DFT results

formula  symmetry  theory  polycrystalline longitudinal sound velocity [km s⁻¹]  polycrystalline shear wave velocity [km s⁻¹]  elastic Debye temperature θD [K]  experiment
ordered In0.4Al0.2Ga0.4As0.8Sb0.2  Cm, No. 8  PET-OMAD-S (machine-learned potential)  4.253  2.343  262.5  -
cubic BAs  -  DFT-LDA  7.760  5.016  692.9  Debye temperature 668 K (single crystal, calorimetric, low-temperature heat capacity)
In10AlGaN12  I-42m, No. 121  PET-OMat-S (machine-learned potential)  5.684  3.075  412.6  -
NaCl-type HfC  -  PET-OMAD-S (machine-learned potential)  5.841  3.520  502.7  Debye temperature 553 K (from elastic constants, per gram-atom of alloy)
InGa2Al3P6  Cm, No. 8  GFN1-xTB (tight binding)  6.056  3.330  392.0  -
cubic BaTiO3  Pm-3m  PET-OMAD-S (machine-learned potential)  7.176  4.227  600.1  BaTiO3 (P4mm): longitudinal speed of sound 5.64 km/s, transverse speed of sound 3.03 km/s (293 K, sample density 5.5 g/cm3)
Si3As4  P-43m, No. 215  r2SCAN meta-GGA  5.501  3.308  391.0  -
Al2In2GaP3As2  Pm  MACE-MPA-0 (machine-learned potential)  5.342  2.819  324.9  -
ordered In0.8Ga0.2Sb0.6As0.4  Cm, No. 8  PET-OMat-S (machine-learned potential)  3.661  2.032  211.6  -
ordered Mg3Sb0.5As1.5  Cm, No. 8  GGA-PBE  4.108  2.030  238.7  -
YNiSb  F-43m  r2SCAN+rVV10  5.103  2.980  357.3  -
SnF2  Fm-3m, No. 225  PET-MAD-S 1.6 (machine-learned potential)  4.571  2.018  267.3  SnF2 (monoclinic, C2/c): Debye temperature 198.4 K (single crystal, 293 K, from elastic constants, from Hill average velocities)
cubic BSb  -  PET-OMAD-S (machine-learned potential)  5.593  3.382  426.2  -
zincblende Si0.5Ge0.5  -  GFN1-xTB (tight binding)  5.958  3.283  382.3  -
ordered K0.5Rb1.5NiO2  Amm2, No. 38  GGA-PBE  3.436  1.870  218.2  -
ordered SnAs0.25P0.75  Pm-3m, No. 221  GGA-PBE  4.511  2.494  292.8  -